First-principles data

When trigonal ordered Ta0.5Nb0.5WCo4 [P3m1] (-1.5% uniaxial deformation along [1-100]) is calculated with HISS+SOC, the theoretical bandgap energy is 0.0 eV.
We ran DFT (PBEsol) on tetragonal Pd4Sc3Ti [I4/mmm] (biaxial ε∥ = -1%, (001) plane) and found that its theoretical bandgap energy is 0.0 eV.
We ran DFT (PBEsol) on orthorhombic ordered Hf0.75Ti0.25TaSi [Amm2] (+2% biaxial (001) strain at constant perpendicular cell length) and found that its theoretical bandgap energy is 0.0 eV.
When tetragonal S4Sc [P4/mcc] is calculated with HSE06 hybrid DFT, the theoretical bandgap energy is 0.0 eV.
When cubic AuCaCdLa [F-43m] is calculated with HSEsol, the theoretical bandgap energy is 0.0 eV.
We ran r2SCANh on Al2Si4S11 [P-1] and found that its theoretical bandgap energy is 2.9 eV.
When triclinic C5H9NO3S [P1] is calculated with LC-ωPBE, the theoretical bandgap energy is 11.4 eV.
We ran RS-DDH on delta-gallium monoselenide and found that its theoretical bandgap energy is 1.9 eV. Experiment gives GaSe (P63mc) a band gap of 2.3 eV (film, 3 layers, 77 K, scanning tunnelling spectroscopy).
We ran LMBJ on BaHfSb2O8 [P-3m1] and found that its theoretical bandgap energy is 4.7 eV.
When Mg3Al2SiO8 [Cm] (+1% biaxial strain in the (010) plane, other dimensions held) is calculated with mBJ, the theoretical bandgap energy is 5.5 eV.
When triclinic C14H14B2N2O12Pt [P-1] (at a pressure of 3 GPa) is calculated with HSE06+D3(BJ), the theoretical bandgap energy is 2.7 eV.
When Ti4Co [Ibam] is calculated with DFT (PBEsol), the theoretical bandgap energy is 0.0 eV.
When orthorhombic F7GaRbSc [Imma] is calculated with HSE06 hybrid DFT, the theoretical bandgap energy is 7.5 eV.
We ran r2SCAN meta-GGA on orthorhombic copper zinc silicon selenide [Pmn21] (biaxial ε∥ = +1%, (010) plane) and found that its theoretical bandgap energy is 0.9 eV. When unstrained Cu2ZnSiSe4 (orthorhombic, wurtzite-derived, Pmn21) is measured, the band gap is 2.2 eV.
We ran revM11 on monoclinic magnesium carbodiimide [C2/m] and found that its theoretical bandgap energy is 10.4 eV.
When Ba3FeTa2O9 [P-3m1] (+3% biaxial strain in the (0001) plane, other dimensions held) is calculated with HSE06 hybrid DFT, the theoretical bandgap energy is 2.4 eV.